Simulation summary

With TM, we obtain for cubic GeP₂ [Pa3̄, no. 205] a density of states within about 0.4 eV of the Fermi level of 0.214 states/eV per atom.

With DFT (PBEsol), we obtain for cubic Pt₆V₂B [Fm3̄m, no. 225] a volume of 14.1 Å³/atom.

Calculations on Rh2O3(II)-type Fe₂O₃ with SevenNet-0 (machine-learned potential) yield a volume of 10.3 Å³/atom. Measurements on Fe2O3 (R-3c) find a volume of 10.09 Å³/atom (diffraction).

With DFT (PBEsol), we obtain for tetragonal BiGaIr₂Nb₂ [I4̄2d, no. 122] an elastic Debye temperature of 288.7 K.